DFT results

Calculations on mercury scandium gold silicide (HgScAu₂Si₂) (space group P6̄m2, hexagonal) (+3% biaxial strain in the (0001) plane) with PET-OMAD-S (machine-learned potential) yield an atomic volume of 18 Å3/atom.
Calculations on Be₂STe (space group I4̄2d, tetragonal) (+1.2% biaxial strain in the (001) plane) with r2SCAN (remark: without LO-TO splitting) yield an ω_max(Γ) of 579 cm-1.
With PBEsol, we obtain for BaAl₄ intermetallic (space group I4/mmm, tetragonal) (remark: doubtful: differences from other cells or methods may come from unequal k-meshes, smearings or other settings) a linear CTE α_avg (300 K) of 13.99 ppm/K and a Grüneisen coefficient at a temperature of 300 K of 1.384.
With MACE-MPA-0 (machine-learned potential), we obtain for Hf4Mo (space group I4/m) a heat of formation of 0.0 eV per atom.
With PET-OMat-S (machine-learned potential), we obtain for cadmium mercury zinc telluride (CdHg₂ZnTe₄) (space group P4̄m2, tetragonal) (+2% biaxial strain in the (110) plane, other dimensions held) a lowest optical phonon frequency at Γ (imaginary shown as negative) of 24.86 cm-1.
With HSE06, we obtain for Zn₅Cd₂STe₆ (space group R3m, rhombohedral) a computed electronic band gap of 1.1 eV.
When LaNbO4 (C2/c) is measured, the volume is 13.85 Å³/atom (diffraction). Calculations on fergusonite lanthanum orthoniobate with r2SCAN yield an atomic volume of 14 Å3/atom.
Calculations on ZrHfLu₂N₂O₄ (space group C2, monoclinic) with MACE-MPA-0+D3(BJ) (machine-learned potential) yield a bulk modulus B of 177 GPa.
With optB88-vdW, we obtain for NiSn intermetallic (space group P6₃/mmc, hexagonal) a lowest optical phonon frequency at Γ (imaginary shown as negative) of 129.4 cm-1.
With HSE06+D3(BJ), we obtain for Sc₂LaF₃At₆ (space group Cm, monoclinic) a bulk modulus B of 35 GPa.
With LDA, we obtain for AlIn₃N₃Sb (space group Cm, monoclinic) an atomic volume of 17 Å3/atom.
Calculations on sodium thorium antimonide (Na₂ThSb₂) (space group P3̄m1, trigonal) with PBEsol (remark: doubtful) yield an ε(0) of 24.